Task: estimate the MS2 result for GaAlSb2 (P-4m2).
Answer: mean atomic volume 28.9 A^3/atom

Task: estimate the PET-MAD-S 1.6 (machine-learned potential) result for BaFe2PAs (I4mm) (+1.5% biaxial strain in the (110) plane).
Answer: mean atomic volume 19.1 A^3/atom

Q: What does SevenNet-l3i5 (machine-learned potential) give for ZrTa₂HfSi₄ (Pmm2, No. 25) (+3% (001) biaxial strain) (remark: doubtful: it relaxed to a cell whose proportions differ from the given one's by over 8%)?
A: The mean atomic volume is 18.1 A^3/atom.

Q: What does GFN1-xTB (tight binding) give for InGaN2 (R-3m)?
A: The mean atomic volume is 12.6 A^3/atom.

Q: What does PBE+D3(BJ) give for fluorite calcium difluoride (-0.5% [001] uniaxial strain)?
A: The mean atomic volume is 13.6 A^3/atom.
Experimentally, unstrained CaF2 (Fm-3m) has a volume of 13.50 Å³/atom (100 K, diffraction).

Task: estimate the r²SCAN result for GeSiCSn (Pmm2, No. 25) (at a pressure of 12 GPa).
Answer: mean atomic volume 16.3 A^3/atom

Q: What does GGA-PBE give for Sn₂HfSr₃O₉ (P4/mmm, No. 123)?
A: The mean atomic volume is 14.0 A^3/atom.

Q: What does GFN1-xTB (tight binding) give for WSSe (P3m1, No. 156)?
A: The mean atomic volume is 17.8 A^3/atom.

Task: estimate the GGA-PBE result for Al₂EuSi₂ (P3̄m1, No. 164) (+0.5% [0001] uniaxial strain).
Answer: mean atomic volume 21.4 A^3/atom
Experimentally, unstrained Al2EuSi2 (P-3m1) has a volume of 21.98 Å³/atom (293 K, diffraction).

Task: estimate the AM05 result for KLi2CuO2 (I4mm).
Answer: mean atomic volume 13.3 A^3/atom

Q: What does r²SCAN give for Ga₃SbS₄ (I4/mmm, No. 139) (-3% (001) biaxial strain)?
A: The mean atomic volume is 19.0 A^3/atom.

Q: What does PBE+D3(BJ) give for ReWS₃Te (P3m1, No. 156)?
A: The mean atomic volume is 19.1 A^3/atom.